| crystal | space group | system | functional | result | experiment |
|---|---|---|---|---|---|
| Mg1 Te2 Zn1 | P-4m2, No. 115 | (001) in-plane biaxial strain of -1.5% | PBEsol | shear modulus (Hill average) 15.76 GPa; Young's modulus (Hill average) 42.39 GPa; elastic constant C11 73.61 GPa; elastic constant C12 23.60 GPa; elastic constant C13 37.55 GPa | - |
| CrB-type calcium monosilicide | - | under 6 GPa | PBEsol | lattice constant a 4.323 Å; lattice constant b 10.34 Å; lattice constant c 3.771 Å; density 2.686 g/cm³; mean distance to the nearest neighbour 2.670 Å; shortest distance from Ca to its first shell of neighbours 2.960 Å | CaSi (Cmcm): a = 4.59, b = 10.795, c = 3.91 Å (diffraction, on the paper's own axes); CaSi (Cmcm) at ambient pressure: density = 2.39 g/cm³ |